We ran rev-vdW-DF2 on alpha-quartz SiO2 (P3221) (remark: not checked against measurements) and found that its enthalpy of formation is -2.89 eV atom⁻¹. When it is measured, the formation enthalpy is -910.9 kJ/mol (298 K, Kubaschewski thermochemical tables).

When the Al vacancy in Al8Mo3 (C2/m) (Wyckoff 4i Al site, nearest atom Al at 2.68 Å, cell angle β = 101°) is calculated with PBEsol + dilute-defect thermodynamics (remark: not checked against measurements), the effective defect formation energy in the stoichiometric compound at low temperature is 2.28 eV.